Within SevenNet-0 (machine-learned potential), Pt substituting for Ti in 1T-TiS2 [P-3m1] (1 in 9) (remark: doubtful: it includes the strain energy of another functional's geometry) is found to have an energy of substitution of 3.1 eV.
Within TASK, Ti4In [Immm] is found to have a calculated bandgap of 0.0 eV.
Within AM05, a neutral Cr vacancy in orthorhombic AsCrSe [Pca21, orthorhombic] (vs. pure elements, 24 atoms/cell) (remark: doubtful: it includes the strain energy of another functional's geometry) is found to have an E_form of 2.3 eV.
A neutral Ne interstitial in RaCoTeO6 [P312] (27-atom cell, from the pure elements) was studied in GGA-PBEsol, where its E_form equals 0.7 eV.
Within GFN1-xTB (tight binding), orthorhombic MoNbS8Zr2 [Imm2, orthorhombic] (remark: doubtful: it relaxed to a cell whose proportions differ from the given one's by over 8%) is found to have a mean density of states in a window of roughly ±0.4 eV centred on EF of 0.671 states/eV per atom.
Within GGA-PBEsol, a (001)-oriented surface of tetragonal CdK2S4Sn [I-42m, tetragonal] (d_slab = 16.8 Å) is found to have a surface energy σ of 0.8 J/m².
Within HSE06+D3(BJ), trigonal S8Si3Zr [P-3m1, trigonal] (remark: doubtful: it includes the strain energy of another functional's geometry) is found to have an excess enthalpy over a mechanical mixture of P-3m1 SiS2 and P-3m1 ZrS2 of 128.3 meV per atom.
tetragonal La2RuZn4 [P4/nmm, tetragonal] was studied in r2SCAN meta-GGA, where its formation energy equals -0.4 eV/atom.
Within r2SCAN meta-GGA, a (110)-oriented surface of tetragonal Co3Zn [P4/mmm, tetragonal] (d_slab = 7.1 Å) is found to have an average nearest-neighbor distance of 2.446 Å, a separation of the film's two opposite outermost atomic planes of 5.750 Å and a separation of the closest pair of atoms of 2.383 Å.
Within rMS-RPBEl, In replacing Si (site 3 of 3) in hexagonal Mg9Si5 [P63/m, hexagonal] (1 in every 10 substituted) is found to have an energy of substitution of 0.4 eV.
P replacing Sb in cubic Ca2O7Sb2 [Fd-3m, cubic] (1 in every 8 substituted) was studied in HISS, where its calculated widest band gap in the vicinity of the Fermi level equals 2.321 eV and its calculated ε(lowest unoccupied) − ε(highest occupied) equals 2.321 eV. Experiment gives undoped Ca2O7Sb2 (orthorhombic, Imma) a band gap of 4.5 eV (powder, UV-vis diffuse reflectance).
Within GGA-PBEsol, a (100)-oriented surface of tetragonal Co3Ni4V [I4/mmm, tetragonal] (d_slab = 8.6 Å) (remark: doubtful) is found to have a mean density of states in a window of roughly ±0.2 eV centred on EF of 1.247 states/eV per atom, a degree of spin polarisation around EF of -51.34 % and a largest local spin magnetic moment μ_spin of 1.874 μB.
Within GGA-PBEsol, neutral antisite Zr on the Li sublattice (site 1 of 2) in monoclinic Li2MnSe4Zr [P2/m, monoclinic] (cell size N_atoms = 32) (remark: not the ground state) is found to have a mean density of states in a window of roughly ±0.4 eV centred on EF of 0.266 states/eV per atom, a degree of spin polarisation around EF of 1.04 %, a net magnetic moment of the simulation cell (spin only) of 18.54 μB and a largest local spin magnetic moment μ_spin of 4.215 μB.
In replacing Au in hexagonal Au3BaGa2 [P6/mmm, hexagonal] (1 in every 18 substituted) was studied in r2SCAN meta-GGA, where its energy of substitution equals 0.4 eV.
Within HSE06 hybrid DFT, a (001)-oriented surface of orthorhombic MnPRh [Pnma, orthorhombic] (d_slab = 7.0 Å) is found to have a magnetization M of 1.2 μB per atom.
Within r²SCAN+SOC, P substituting for As in Cu9SbAs2S12 [I-42m] (1 in 4) is found to have a mean density of states in a window of roughly ±0.4 eV centred on EF of 0.181 states/eV per atom.